Crystal, Symmetry, System, Method, Result, experimental value
B2NP, No. 156, -, GGA-PBEsol, lowest zone-center optical phonon frequency (negative if imaginary) 266.1 1/cm; orientation-averaged phonon thermal conductivity at room temperature 53.13 W m-1 K-1; κ_L perpendicular to c at room temperature 50.00 W m-1 K-1; lattice thermal conductivity κ_L along c at room temperature 59.39 W m-1 K-1; direction-averaged lattice contribution to the thermal conductivity at room temperature with every element isotopically pure 55.42 W m-1 K-1, -
In7PAs6, No. 160, under an applied pressure of 4 GPa, r²SCAN, lowest zone-center optical phonon frequency (negative if imaginary) 25.17 1/cm, -
TiTaSnSe6, No. 156, -, HSE06+D3(BJ), formation energy -0.83 eV per atom, -
VRh, No. 221, -, DFT-LDA, average volume per atom 13.3 A^3/atom, VRh (P4/mmm): volume = 13.58 Å³/atom (diffraction)